Simulation summary

We ran revTPSS on CaO (space group Pm-3m) and found that its volume is 12 Å³ per atom. Experimentally, CaO (Fm-3m) has a volume of 13.94 Å³/atom (298 K, diffraction).